Computed values

| formula | space group | case | expt. | theory | result |
|---|---|---|---|---|---|
| YAuAl | Pnma, orthorhombic | platinum replacing gold (Pt_{Au}), 1 in 8 | - | r²SCAN | lattice constant a 7.189 Å; lattice constant b 4.436 Å; lattice constant c 7.751 Å; mean distance from the doped site to its 4 nearest neighbours 2.612 Å; change in volume per atom -0.681 % |
| MgZnGaAl₂ | I4mm, tetragonal | lithium replacing magnesium (Li_{Mg}), 1 in 5 | - | r²SCAN | lattice constant a 3.985 Å; lattice constant c 11.33 Å; mean distance from the doped site to its 16 nearest neighbours 3.265 Å; change in volume per atom 0.037 % |
| FeRhAs₂ | Pmn2₁, orthorhombic | - | - | r²SCAN | lattice constant a 3.517 Å; lattice constant b 5.428 Å; lattice constant c 6.024 Å; density 8.914 g/cm³; mean distance to the nearest neighbour 2.376 Å; mean distance from Fe to its 10 nearest neighbours 2.632 Å |
| Y₂CrFe | R3m, rhombohedral | nickel replacing chromium (Ni_{Cr}), 1 in 7 | - | r²SCAN | lattice constant a 3.742 Å; lattice constant c 22.30 Å; mean distance from the doped site to its 3 nearest neighbours 2.241 Å; change in volume per atom -0.234 % |
| ordered InGaS₁.₅Se₁.₅ | Cm, monoclinic | - | - | r2SCAN+D3(BJ) | lattice constant a 6.594 Å; lattice constant b 3.771 Å; lattice constant c 18.73 Å |
| Y₆CoSn₂ | P31m, trigonal | aluminum replacing tin (Al_{Sn}), 1 in 6 | - | r²SCAN | lattice constant a 8.501 Å; lattice constant c 3.888 Å; mean distance from the doped site to its 9 nearest neighbours 3.268 Å; change in volume per atom -0.631 % |
| AgTeI | C2/m, monoclinic | - | - | r²SCAN | lattice constant a 13.16 Å; lattice constant b 4.246 Å; lattice constant c 8.259 Å; density 6.075 g/cm³; mean distance to the nearest neighbour 2.751 Å; β of the conventional cell 120.9 ° |
| ordered Ta₀.₂Nb₀.₈ | I4/m, tetragonal | scandium replacing tantalum (Sc_{Ta}), 1 in 5 | - | r²SCAN | lattice constant a 7.408 Å; lattice constant c 3.312 Å; mean distance from the doped site to its 8 nearest neighbours 2.939 Å; change in volume per atom 0.842 % |
| La2ZnPtO6 | P21/c | - | a = 5.594, b = 5.688 Å (X-ray powder Rietveld, on the paper's own axes) | r²SCAN | lattice constant a 5.590 Å; lattice constant b 5.701 Å; lattice constant c 9.700 Å; density 8.336 g/cm³; mean distance to the nearest neighbour 2.108 Å; β of the conventional cell 125.2 ° |
| Ca₂Fe₂Ge₂N | C2/m, monoclinic | - | - | r²SCAN | lattice constant a 10.70 Å; lattice constant b 3.947 Å; lattice constant c 6.916 Å; density 5.112 g/cm³; mean distance to the nearest neighbour 2.146 Å; β of the conventional cell 128.6 ° |
| Co2P2O7 | C2/m | Zn substituting for Co, 1 in 6 | - | r²SCAN | lattice constant a 6.517 Å; lattice constant b 8.306 Å; lattice constant c 4.485 Å; mean distance from the doped site to its 6 nearest neighbours 2.169 Å; change in volume per atom -0.475 % |
| LaCu₂Zn₂ | I4/mmm, tetragonal | cobalt replacing copper (Co_{Cu}), 1 in 10 | - | r²SCAN | lattice constant a 4.108 Å; lattice constant c 10.63 Å; mean distance from the doped site to its 5 nearest neighbours 2.481 Å; change in volume per atom -0.905 % |